DFT results

When Sr<sub>2</sub>Mg<sub>3</sub>Zn in P6<sub>3</sub>/mmc is calculated with r²SCAN, the cell volume per atom is 29 Å³/atom. When PbS in Pnma is calculated with r2SCAN+rVV10, the cell volume per atom is 26 Å³/atom. In experiments on PbS (Fm-3m), the volume is 25.86 Å³/atom (120 K, diffraction).